{"compound": "ZnCd2Al3Bi3Te3", "space_group": "Cm", "method": "DFT (r2SCAN)", "remark": "without LO-TO splitting", "highest zone-center phonon [cm-1]": 297}
{"compound": "InGaAl3P5", "space_group": "Imm2", "system": "-1% biaxial strain in the (001) plane", "method": "GFN1-xTB (tight binding)", "energy relative to the unstrained cell [meV/atom]": 1.368, "mean in-plane stress, positive in tension [GPa]": -0.982}
{"compound": "Co2Pt2Al", "space_group": "C2/m", "method": "DFT (PBEsol)", "bulk modulus [GPa]": 221}
{"compound": "YTaGe", "space_group": "P4/nmm", "method": "PET-OMat-S (machine-learned potential)", "elastic constant C44 [GPa]": 55.08, "Poisson's ratio (Hill average)": 0.356}
{"compound": "Fe7Pt", "space_group": "Im-3m", "method": "hybrid DFT (HSE06)", "calculated band gap [eV]": 0.00}
{"compound": "MgSc2ZrN4", "space_group": "I-42m", "method": "DFT (PBEsol)", "elastic Debye temperature [K]": 477.9}
{"compound": "Be2AuGaSe4", "space_group": "I-42m", "method": "DFT (PBEsol)", "remark": "doubtful", "static dielectric constant": 11.6}
{"compound": "CuAu-type NbIr", "system": "-1.6% biaxial strain in the (110) plane", "observed": "unstrained NbIr (P4/mmm): volume = 15.65 Å³/atom (diffraction)", "method": "N12", "volume [Å³/atom]": 15.5}